SevenNet-l3i5 (machine-learned potential) gives PdCsO6Br (space group P312) (remark: without LO-TO splitting) a highest phonon wavenumber at q = 0 (without LO–TO splitting) of 631 1/cm.

mBEEF gives ordered SnSe0.75Te0.25 (space group Cmmm) (+2.4% biaxial strain parallel to (010), zero out-of-plane strain) a computed band gap Eg of 0.0 eV.

N12 gives Hf3Ca4O10 (space group I4/mmm) a volume per atom of 13 A^3/atom.

TM predicts that Ti2HfTe6 (space group P-31m) (remark: doubtful: the average over energy may be far from the value at the Fermi level itself, and can even change the other way) has an average DOS within approximately ±0.2 eV of the Fermi level of 0.439 states/eV per atom.

WC gives PdCaP (space group P63/mmc) (+2% biaxial strain parallel to (10-10), zero out-of-plane strain) a computed band gap Eg of 0.0 eV.

GAM predicts that CrNb3C2N2 (space group P3m1) has a volume per atom of 10 A^3/atom.

GW (G0W0@PBE) predicts that Zn2CaO3 (space group P3m1) has a computed band gap Eg of 2.3 eV.

DFT (r2SCAN) predicts that Ti2ZrBa3O9 (space group Pmm2) ((010) plane strained biaxially by +1%) (remark: doubtful) has a hole conductivity effective mass (directional harmonic mean) of 1.378 m₀.

hybrid DFT (HSE06) gives copper(II) metavanadate (CuV2O6) (space group P-1) (uniaxially strained by -2% along [001]) a computed band gap Eg of 3.5 eV.

PBE0 gives TiMnCl6 (space group R-3) an energy at which optical absorption first reaches 10 per micrometre of 3.565 eV, a spectral reflectance at 589 nm of 13.59 %, a refractive index at 589 nm of 2.167, an extinction coefficient k at 589 nm of 0.000, a refractive index at 193 nm of 1.791 and an extinction coefficient k at 193 nm of 0.729.

PET-MAD-S 1.6 (machine-learned potential) gives In4N2PSb (space group Amm2) an elastic-constant Debye temperature TD of 258.8 K.

SCAN+rVV10 predicts that ordered Cd0.25Mg0.5Zn0.25S (space group P3m1) (ordering with P3m1 symmetry, 40% of pairs unlike) (remark: doubtful: it includes the strain energy of another functional's geometry) has an E − E(P3m1 order, 20% unlike pairs) of 0.071 meV per atom.

rev-vdW-DF2 predicts that HfZr2Se6 (space group P-31m) (P-31m order with 33% unlike pairs) has a volume per atom of 25 A^3/atom.

hybrid DFT (HSE06) predicts that BiZrSrNaO6 (space group F-43m) has a computed minimum direct band gap of 3.254 eV.

hybrid DFT (HSE06) gives Lu2MgO4 (space group Cmce) (remark: doubtful) a hole conductivity effective mass (directional harmonic mean) of 1.054 m₀.

AK13 predicts that ordered MgSn0.5Si0.5N2 (space group Aem2) has an electron effective mass m* of 0.35 m₀.

DFT (PBEsol) predicts that Sn3Cu7Co2 (space group Imm2) has an average DOS within approximately ±0.4 eV of the Fermi level of 0.572 states/eV per atom, an electron spin polarization in an energy window around EF of -10.69 % and a largest single-site spin moment (m_max) of 0.280 μB.

hybrid DFT (HSE06) gives IrCo3Na4Te8 (space group R-3m) (remark: doubtful: it includes the strain energy of another functional's geometry) a ΔEf of -0.4 eV per atom.

DFT (PBEsol) predicts that B2 ruthenium monoaluminide ((110) plane strained biaxially by +1.6%) has a volume per atom of 13 A^3/atom. In the lab, unstrained RuAl (Pm-3m) shows a volume of 13.39 Å³/atom (diffraction).

PET-OMAD-S (machine-learned potential) gives CdMgGe (space group F-43m) (uniaxially strained by +0.75% along [111]) a strain energy of 0.221 meV per atom and a uniaxial stress σ (positive in tension) of 0.473 GPa.

optB88-vdW predicts that C4H8N2O3 (space group P21) has a computed band gap Eg of 4.3 eV. In experiments on it, the optical gap is 4.95 eV (powder, 300 K, optical absorption onset).

r2SCAN+rVV10 predicts that MnCa2I6 (space group P-31m) has an elastic modulus C44 of 4.73 GPa, a largest single-site spin moment (m_max) of 4.486 μB and a Voigt-Reuss-Hill Poisson ratio ν_VRH of 0.251.

DFT (r2SCAN) predicts that Pt3Ti3Si2Ge (space group P-6) has a volume per atom of 15 A^3/atom.

AM05 predicts that Cr2Y2Si3 (space group C2/m) (remark: doubtful: it includes the strain energy of another functional's geometry) has a ΔEf of -0.3 eV per atom.

hybrid DFT (HSE06) predicts that AlGaO3 (space group Pnma) has a computed band gap Eg of 4.6 eV. Experiment gives AlGaO3 (alloy, R-3c) a band gap of 6.45 eV (film, XPS energy-loss onset).

DFT (PBEsol) predicts that WTiO4 (space group I41md) (+1.6% biaxial strain in the (001) plane) has a strain energy of 6.500 meV per atom and an average in-plane stress (tensile positive) of 6.072 GPa.

DFT (r2SCAN) gives HgNiPtTi (space group I-4m2) an average DOS within approximately ±0.2 eV of the Fermi level of 0.827 states/eV per atom and a mean Fermi speed of 1.493 10⁵ m/s.

PET-OMat-S (machine-learned potential) predicts that Re2W6Cr3 (space group C2/m) has a volume per atom of 15 A^3/atom.

hybrid DFT (HSE06) gives AgCNSe (space group Pnnm) a computed band gap Eg of 3.1 eV.

CHGNet 0.3.0 (machine-learned potential) predicts that PtNiNb2 (space group P2/m) ((001) plane strained biaxially by +1.5%) has a volume per atom of 16 A^3/atom.

SevenNet-l3i5 (machine-learned potential) gives Ce2O2Cl5 (space group Cmmm) ((010) plane strained biaxially by -1.5%) a volume per atom of 29 A^3/atom.

DFT (PBEsol) predicts that OsCoBa2O6 (space group P4/mmm) (ordering with P4/mmm symmetry, 33% of pairs unlike) has a volume per atom of 13 A^3/atom.